DFT results

compound	space group	experiment	method	V/N [Å3/atom]
Pb3ZrTiSnO9	Pm	-	r2SCAN	13.7
Pt2GeSi	Pmc21	-	PET-OMat-S (machine-learned potential)	16.1
NiPtCo	P3m1	-	EAM (force field)	12.2
CaF2-type NiSi2	-	volume = 13.17 Å³/atom (diffraction)	PBEsol	13.1